DFT results

MACE-MPA-0 (machine-learned potential) run on Al6 Ga1 In1 N8 in C2/m finished: bulk elastic modulus = 240 GPa
GGA-PBEsol run on Cu2 Ga1 In1 O4 in P-3m1 finished: bulk elastic modulus = 146 GPa
GGA-PBEsol run on Al1 Co1 Cu1 in Pmmm finished: bulk elastic modulus = 137 GPa
PET-OMat-S (machine-learned potential) run on N4 O4 Sb1 Ta3 in Cm finished: bulk elastic modulus = 209 GPa
optB88-vdW run on AgAuS in Cmcm (remark: doubtful: it relaxed to a cell whose proportions differ from the given one's by over 8%) finished: bulk elastic modulus = 55 GPa
MACE-MPA-0 (machine-learned potential) run on C2 Hf3 Mo1 N2 in P4mm finished: bulk elastic modulus = 282 GPa
PET-MAD-S 1.6 (machine-learned potential) run on ScInN2 in P4/mmm finished: bulk elastic modulus = 195 GPa
MACE-MPA-0 (machine-learned potential) run on Ga3 N4 Sb1 in Cm (remark: doubtful: the cell is unstable against strain in DFT) finished: bulk elastic modulus = 105 GPa
GGA-PBEsol run on WMoN2 in Pmm2 finished: bulk elastic modulus = 388 GPa
SevenNet-l3i5 (machine-learned potential) run on Be1 Hg2 Se1 Te2 in I-4m2 finished: bulk elastic modulus = 45 GPa
PET-OMAD-S (machine-learned potential) run on Li1 Sb1 Te2 in R-3m finished: bulk elastic modulus = 30 GPa
PET-OMat-S (machine-learned potential) run on B2 TiZn finished: bulk elastic modulus = 111 GPa
PET-MAD-S 1.6 (machine-learned potential) run on Pb2Si3Ge5 in I-4m2 finished: bulk elastic modulus = 61 GPa
optB88-vdW run on rock-salt lead monosulfide finished: bulk elastic modulus = 52 GPa [observed: bulk modulus 52.9 GPa]
GGA-PBEsol run on O3 Sn1 Zr1 in Pm-3m, in the PbZrO3 lattice finished: bulk elastic modulus = 165 GPa
MACE-MPA-0 (machine-learned potential) run on MgCdZn2O4 in Pm finished: bulk elastic modulus = 98 GPa
MACE-MPA-0+D3(BJ) (machine-learned potential) run on C1 Ge2 O2 in I-4m2 finished: bulk elastic modulus = 99 GPa
PET-OMAD-S (machine-learned potential) run on CsKBr2 in R-3m, at 2 GPa finished: bulk elastic modulus = 23 GPa
rev-vdW-DF2 run on red copper oxide (Cu2O) in Pn-3m finished: bulk elastic modulus = 119 GPa [observed: bulk modulus 112 GPa (cuprite, simple cubic, quoted earlier experiment)]
PET-OMat-S (machine-learned potential) run on mercury gallium telluride (HgGa2Te4) in I-4 finished: bulk elastic modulus = 26 GPa
SevenNet-0+D3(BJ) (machine-learned potential) run on Be5 O6 Zn1 in Cm finished: bulk elastic modulus = 196 GPa
GGA-PBE run on Ca1 Ga2 P2 in P63/mmc finished: bulk elastic modulus = 63 GPa
DFT-LDA run on Cd1 Te3 Zn2 in P3m1 finished: bulk elastic modulus = 51 GPa
PET-OMat-S (machine-learned potential) run on Nb1 Rh1 Ru5 Ta1 in Pmm2 finished: bulk elastic modulus = 251 GPa
rigid-ion Morse (force field) run on SnSiO4 in P-3m1 finished: bulk elastic modulus = 92 GPa
MACE-MPA-0 (machine-learned potential) run on O6 Pb1 Sn1 Ti2 in P4/mmm finished: bulk elastic modulus = 181 GPa
GGA-PBEsol run on Si1 Ta1 in Cmmm finished: bulk elastic modulus = 193 GPa
GGA-PBEsol run on stishovite (SiO2) in P42/mnm finished: bulk elastic modulus = 291 GPa [observed: bulk modulus 300 GPa (polycrystal, ultrasonic velocities and Archimedes density)]
MACE-MPA-0 (machine-learned potential) run on inverse perovskite Sc3AlN, in the Sc3InN lattice finished: bulk elastic modulus = 87 GPa
GGA-PBE run on half-Heusler TaRuSb finished: bulk elastic modulus = 177 GPa
PET-OMAD-S (machine-learned potential) run on Mg1 Zr1 in Pm-3m finished: bulk elastic modulus = 69 GPa
EAM (force field) run on Al1 Cu3 Fe1 Pd3 in P-4m2 finished: bulk elastic modulus = 138 GPa